Calculated properties

DFT-PBEsol predicts that cubic rubidium hafnium selenide (Rb4HfSe4) (space group P-43m) (remark: without LO-TO splitting) has a maximum zone-center phonon frequency (no LO-TO splitting) of 235 cm⁻¹. rVV10 gives monoclinic ordered Ba0.5Sr0.5TiO3 (space group Pm) (+2.4% biaxial (100) strain at constant perpendicular cell length) an electron effective mass m* of 0.72 m_e. PET-OMAD-S+D3(BJ) (machine-learned potential) gives Mg3ZnO4 (space group C2/m) a V/N of 9.2 Å³ per atom. GFN1-xTB (tight binding) gives rhombohedral ordered GaP0.6As0.4 (space group R3m) a V/N of 23.0 Å³ per atom. rSCAN gives trigonal In2GaSb2As (space group P3m1) a V/N of 30.8 Å³ per atom. PBE+D3 gives La6ZnSnC2 (space group P4/mmm) (on the lattice of La6ZnGeC2) a N(E) within ~0.2 eV of EF of 0.860 states/eV per atom. DFT-PBE predicts that rhombohedral ordered ScAl0.5Ga0.5O3 (space group R3) (+1.2% (0001) biaxial strain) has a cell length a of 5.227 Å, a lattice parameter c of 13.55 Å, a D_calc of 4.391 g/cm³, a mean nearest-neighbour distance of 1.966 Å, a shortest O–neighbor distance in the first coordination shell of 1.907 Å and a largest O–ligand distance in the first coordination shell of 2.205 Å. DFT-PBE gives cubic tungsten dinitride (WN2) (space group Fd-3m) (+3% axial strain in the [001] direction) (remark: doubtful) a directional harmonic mean hole mass ⟨1/mh*⟩⁻¹ of 0.220 m_e. DFT-PBEsol gives NaCl-type yttrium monoantimonide a N(E) within ~0.2 eV of EF of 0.149 states/eV per atom and a mean Fermi speed of 7.388 10⁵ m/s. DFT-PBEsol gives orthorhombic barium zirconium lead selenide (BaZrPb2Se7) (space group Imma) a V/N of 30.2 Å³ per atom. MACE-MPA-0 (machine-learned potential) gives cubic ordered LiZn0.25Cd0.75As (space group P-43m) a V/N of 20.4 Å³ per atom. Experiment gives BaSe2 (C2/c) a volume of 33.10 Å³/atom (diffraction). DFT-PBEsol gives tetragonal barium diselenide (BaSe2) (space group I4/mmm) a V/N of 31.8 Å³ per atom. DFT-PBE gives orthorhombic Cd3CS (space group Pmmm) (at the lattice parameters of Cd3CSe) a N(E) within ~0.2 eV of EF of 0.080 states/eV per atom. HSE06@PBE gives monoclinic lead cadmium telluride (Pb5CdTe6) (space group C2/m) (+2% axial strain in the [100] direction) a calculated minimum direct energy gap of 1.353 eV. DFT-PBE gives rhombohedral MgB2TiO6 (space group R-3) (remark: doubtful: it includes the strain energy of another functional's geometry) an E_form of -2.65 eV per atom. Measurements on unstrained LiF (Fm-3m) find an optical gap of 12.61 eV (at an unstated temperature). GW (G0W0 from PBE) predicts that rock-salt lithium fluoride (-1% axial strain in the [001] direction) has a calculated minimum direct energy gap of 13.32 eV.